Computed values

LS2 (Li2Si2O5) [Ccc2, orthorhombic] was studied in r2SCAN+rVV10, where its static relative permittivity equals 4.9.
Within r2SCAN meta-GGA, shandite Rh3Sn2S2 is found to have a heat of formation of -0.55 eV atom⁻¹.
Within r2SCAN meta-GGA, TaIn5S2 [P-6m2, hexagonal] is found to have a magnetic moment per atom of 0.00 μB per atom.
Within r2SCAN+rVV10, Cs2Tc3Ge3 [P-6m2, hexagonal] is found to have a crystallographic density Dx of 5.83 g/cm³, an energy above the lowest-energy combination of other phases of 133 meV atom⁻¹, an atomisation energy per atom of 4.30 eV atom⁻¹ and a density of states at the Fermi level of 0.83 per eV per atom.
polonium(II) bromide (PoBr2) [P21/c, monoclinic] was studied in r2SCAN+rVV10, with polar phonons by Feynman's polaron, where its phonon-renormalised electron mass (Fröhlich polaron) equals 0.804 mₑ and its effective mass of the large hole polaron equals 1.581 mₑ.
thallous fluoride (TlF) [P-43m, cubic] was studied in rev-vdW-DF2, where its atomic volume equals 22.1 Å3/atom. In experiments on TlF (Pma2), the volume is 21.63 Å³/atom (diffraction).
Within r2SCAN, of the electrons alone, at long wavelengths, UTiNb2O10 [Fddd, orthorhombic] is found to have a refractive index of 2.235 and a birefringence δ of 0.192.
Within r2SCAN meta-GGA, Na4Cu2OTe2 [I4/mmm, tetragonal] is found to have a calculated band gap of 0.36 eV.
NbGeAs [P4/nmm] was studied in r2SCAN meta-GGA, where its magnetic moment per atom equals 0.00 μB per atom.
Ta2Co [I4/mcm, tetragonal] was studied in r2SCAN+rVV10, where its atomic volume equals 15.2 Å3/atom. Experiment gives Ta2Co (I4/mcm) a volume of 15.49 Å³/atom (diffraction).
LiYPd2As2 [P63/mmc] was studied in r2SCAN meta-GGA, where its energy above the lowest-energy combination of other phases equals 12 meV atom⁻¹ and its density of states at the Fermi level equals 0.37 per eV per atom.
Within the Bethe-Salpeter equation (on r2SCAN's bands), Rb3IF2 [P-3m1, trigonal] is found to have a BSE-calculated electron–hole binding energy of the lowest-lying spin-singlet exciton of 0.713 eV, an energy of the first bright exciton relative to the lowest singlet exciton of 0.000 meV, a total oscillator strength f_tot of the first bright exciton of 0.18 per nm³ and a singlet–triplet energy gap ΔEST of 55.7 meV.
Within r2SCAN meta-GGA, fluorite calcium difluoride is found to have a magnetic moment per atom of 0.00 μB per atom.
rocksalt niobium(IV) carbide [Fm-3m, cubic] was studied in GGA-PBEsol, where its electrical resistivity due to phonon scattering at room temperature along the least resistive direction equals 17.60 μΩ cm, its electrical resistivity anisotropy ratio (max/min) equals 1.00 and its 300 K nanowire resistivity for a square cross section 8 nm on a side equals 22.7 μΩ cm.
Within r2SCAN meta-GGA, RbCu3Te3 [P63/m, hexagonal] is found to have a crystallographic density Dx of 5.99 g/cm³, an energy above the lowest-energy combination of other phases of 157 meV atom⁻¹, an atomisation energy per atom of 2.98 eV atom⁻¹ and a density of states at the Fermi level of 0.75 per eV per atom.
Within PBEsol, quasi-harmonic to first order, L12 TiPt3 is found to have an orientationally averaged linear TEC α at room temperature (GGA-PBEsol) of 8.7 ppm/K, an average linear thermal expansion coefficient from 300 to 1000 K calculated with PBEsol of 9.0 ppm/K, a PBEsol Grüneisen parameter γ at room temperature of 2.53 and an αV BT (300 K, PBEsol) of 6.84 MPa/K.